Ru-Fe-Ir compound Ru4FeIr4 [I4/mmm], (101) surface plane, 6.8 Å thick / r2SCAN meta-GGA / theoretical energy gap: 0.00 eV
Ru-Co-Al compound Ru4CoAl5 [P4/mmm] / N12 / theoretical energy gap: 0.00 eV
La-Rh-Sn compound La2RhSn4 [Amm2] / HISS / theoretical energy gap: 0.00 eV
Mg-Pd-Au compound Mg2PdAu8 [C2/m], (001) surface plane, 6.2 Å thick / HSE06 hybrid DFT / theoretical energy gap: 0.00 eV
Hf2Ge [I4/mcm], (100) surface, 6.5 Å film / HSE06 hybrid DFT / theoretical energy gap: 0.00 eV; vs measured: bulk Hf2Ge (I4/mcm): band gap 0 eV (metallic, no gap)
Y-Pt-In compound YPt2In, (010)-oriented slab, roughly 9 angstroms thick, using the ordered phase's crystallographic axes / r2SCAN meta-GGA / theoretical energy gap: 0.00 eV
Ta-Ni compound Ta2Ni3 [P4/nmm], (100) surface plane, 6.3 Å thick / HSE06 hybrid DFT / theoretical energy gap: 0.00 eV
iridium indium oxide (IrInO4) [P2/c], (001) surface plane, 10.6 Å thick / HSE06 hybrid DFT (remark: doubtful) / theoretical energy gap: 0.45 eV
Nb2RhAl3 [P63/mmc], (10-10) surface, 13.5 Å film / HSE06 hybrid DFT / theoretical energy gap: 0.00 eV
palladium iridium telluride (PdIrTe3) [Cmc2_1] / HSE06 hybrid DFT / theoretical energy gap: 0.00 eV
YSc2AlInN5 [C2/m] / HSE06 hybrid DFT / theoretical energy gap: 2.15 eV
V6Fe7 [R-3m], (10-11) surface, 11.8 Å film / DFT (PBEsol) (remark: doubtful) / theoretical energy gap: 0.00 eV
ordered HgSe0.2Te0.8 [I-4], (100) surface plane, 15.3 Å thick / DFT-LDA / theoretical energy gap: 0.71 eV
calcium lanthanum telluride (CaLa2Te3) [P-3m1], (10-10) surface plane, 7.8 Å thick / r2SCAN meta-GGA / theoretical energy gap: 0.00 eV
Mg3La3Ir2Au [P-62m], (10-10) surface, 13.1 Å film / HSE06 hybrid DFT / theoretical energy gap: 0.00 eV
mercury zinc telluride (Hg2ZnTe3) [P3m1] / HSE06 hybrid DFT / theoretical energy gap: 0.42 eV
Ir-Pt compound Ir2Pt [P-3m1], (0001) surface plane, 6.7 Å thick / HSE06 hybrid DFT / theoretical energy gap: 0.00 eV
InSb2Te4 [R-3m], 2D sheet, 1-layer / HSE06+D3(BJ) / theoretical energy gap: 0.00 eV
Zr-Ru-Fe compound Zr5RuFe4 [P4/mmm], (101) surface plane, 12.4 Å thick / DFT (PBEsol) / theoretical energy gap: 0.00 eV
yttrium rhodium germanide (YRh4Ge2) [P4_2/mnm], (001) surface plane, 9.6 Å thick / HISS / theoretical energy gap: 0.00 eV
SrAg2Te2 [C2/c], (110) surface, 9.7 Å film / HSE06 hybrid DFT / theoretical energy gap: 1.81 eV
magnesium zinc oxide (MgZn2O3) [Cc], (010) surface plane, 14.5 Å thick / BEEF-vdW / theoretical energy gap: 1.80 eV; vs measured: MgZn2O3 (alloy, P63mc): band gap 3.99 eV (film, optical transmission)
Mo-Rh-Pt compound MoRhPt [I4mm], (110) surface plane, 9.7 Å thick / r2SCAN meta-GGA / theoretical energy gap: 0.00 eV
YRu2BP [Cmcm] / HSE06 hybrid DFT / theoretical energy gap: 0.00 eV
Zn-In compound Zn2In3 [P4/mbm] / HISS / theoretical energy gap: 0.00 eV
Sr-Ca-Sn compound SrCaSn [P-62m] / rSCAN (remark: doubtful: the gap is so narrow that the bands may be crossed or inverted) / theoretical energy gap: 0.10 eV
Ta-Pd-Al compound TaPd5Al4 [P4/mmm], (101) surface plane, 5.8 Å thick / HSE12s / theoretical energy gap: 0.00 eV
Mn3Cr3Fe5Si5 [R3m] / r2SCAN meta-GGA (remark: doubtful) / theoretical energy gap: 0.00 eV
V-Zn-Ga compound VZnGa2, (100)-oriented slab, thickness of about 9 Å, with substitution of the outermost V by Nb / HSE06 hybrid DFT / theoretical energy gap: 0.00 eV
strontium cadmium phosphide (Sr2Cd2P3) [C2/m] / B1WC / theoretical energy gap: 1.14 eV
vanadium gallium carbide (V2GaC) [R-3m], (11-20) surface plane, 7.3 Å thick / r2SCAN meta-GGA / theoretical energy gap: 0.00 eV
Ti4Nb4Mo4CoCu3 [P-43m] / HSE06 hybrid DFT / theoretical energy gap: 0.00 eV